First-principles data

Task: estimate the HSEsol result for Mn2Co3NiAu2N in Fmm2, orthorhombic (-2.25% biaxial strain parallel to (001)).
Answer: magnetization M 1.6 μB per atom

Q: What does r2SCAN meta-GGA give for Ti2CuAl3 intermetallic in P63/mmc, hexagonal?
A: The magnetization M is 0.3 μB per atom.

Task: estimate the DFT (PBEsol) result for MoCrPt6 intermetallic in P4/mmm, tetragonal (+3% biaxial strain parallel to (100)).
Answer: magnetization M 0.5 μB per atom

Q: What does DFT (PBEsol) give for NaMn3O6 (sodium manganese oxide) in C2/m, monoclinic?
A: The magnetization M is 0.8 μB per atom.

Task: estimate the SCAN result for Ni3Cd in I4/mmm.
Answer: magnetization M 0.4 μB per atom

Q: What does DFT (PBEsol) give for ErB2C in Pmma?
A: The magnetization M is 0.6 μB per atom.

Q: What does DFT (PBEsol) give for HCoOCl in P63mc, hexagonal (FM configuration)?
A: The magnetization M is 0.8 μB per atom.

Q: What does r2SCAN meta-GGA give for D022 VPt3 in I4/mmm, tetragonal (ε_[001] = -3%, uniaxial)?
A: The magnetization M is 0.3 μB per atom.
In experiments on unstrained VPt3 (I4/mmm), the saturation moment per atom is 0.025 μB (4.2 K, high-field magnetization to 150 kOe).